Computed values

Compound; Space group; System; Functional; Volume per atom [Å³/atom]; experiment
In2GaAlO4; P-3m1; -; MACE-MPA-0 (machine-learned potential); 13.0; -
cubic diamond (C); -; -; SCC-DFTB (tight binding); 5.6; volume = 5.67 Å³/atom (303 K, diffraction)
LiGaVS4; Imma; -; PBEsol; 18.0; -
M-type YTaO4; -; -; PBE; 12.6; YTaO4 (P2/c): volume = 12.22 Å³/atom (diffraction)
SmO; P63/mmc; pressure: 12 GPa; PBE; 17.0; SmO (Fm-3m) at ambient pressure: volume = 15.52 Å³/atom (diffraction)
Cs2MoNaF6; Fm-3m; -; PBE; 18.2; -
Ti7NiSi8; Cm; at 8 GPa; PBE; 14.0; -
PdPtGe2; P4mm; initial space group P4mm; PBEsol; 15.6; -
ScBi2AlO6; R3; -; vdW-DF-C09; 13.2; -
CuSnO2; Imma; (100) biaxial strain, ε = +2%; PBEsol; 17.3; -
Cu2PbO2; C2/c; -; SevenNet-0 (machine-learned potential); 15.5; volume = 15.08 Å³/atom (diffraction)
Gd2O2Se; P-3m1; -3.6% axial strain in the [0001] direction; MACE-MPA-0 (machine-learned potential); 18.0; unstrained Gd2O2Se (P-3m1): volume = 17.81 Å³/atom (diffraction)
SnGe; F-43m; at 1.5 GPa; PBE; 29.1; -
Fe2Ni; P-3m1; (0001) biaxial strain, ε = -1.2%; CHGNet 0.3.0 (machine-learned potential); 11.3; -
ordered Ga0.5Al0.5Sb; C2/m; (001) biaxial strain, ε = +2%; PBE; 24.3; -
Sr2ZrSnO6; P4/m; +2% biaxial strain in the (001) plane; MACE-MPA-0+D3(BJ) (machine-learned potential); 14.2; -
SnI2; P42/mnm; -; PET-OMAD-S (machine-learned potential); 42.4; -
YNbO4; P-4m2; -; r2SCAN; 11.5; YNbO4 (C2/c): volume = 12.22 Å³/atom (diffraction)
delafossite LaCuO2; R-3m; -; PBEsol; 17.8; volume = 18.10 Å³/atom (diffraction)
orthorhombic SiSe2; Ibam; -1.5% biaxial strain in the (001) plane; r2SCAN+D3(BJ); 27.2; unstrained SiSe2 (Ibam): volume = 28.28 Å³/atom (diffraction)
In2GaN2As; Imm2; -; PBEsol; 17.4; -
ScInAl2O6; R3; (0001) biaxial strain, ε = -2%; PBEsol; 9.7; -
CaLaAlO4; I4mm; -; SevenNet-l3i5 (machine-learned potential); 12.3; -
hexagonal close-packed Rh; -; +1% axial strain in the [0001] direction; r2SCAN; 13.9; unstrained Rh (Fm-3m): volume = 13.75 Å³/atom (diffraction)
Li6S2HI; C2; (001) biaxial strain, ε = -1.5%; MACE-MPA-0 (machine-learned potential); 18.1; -
Fe7Ni; Im-3m; +3% axial strain in the [110] direction; PBE; 11.7; -
ordered Mg0.5Zn0.5O; P3m1; -; PBEsol; 11.8; -
ordered Sc0.75Al0.25N; R-3m; -; r2SCAN; 10.6; -
TiNbRu4IrAl3; Amm2; (100) biaxial strain, ε = -1.5%; PBEsol; 13.8; -
HfZr2S6; P-3m1; -; LDA; 18.0; -
ordered AlTe0.25Se0.25S0.5; P3m1; -; PBE+D3(BJ); 24.3; -
3R-MoSe2; R3m; -; r2SCAN+rVV10; 20.7; -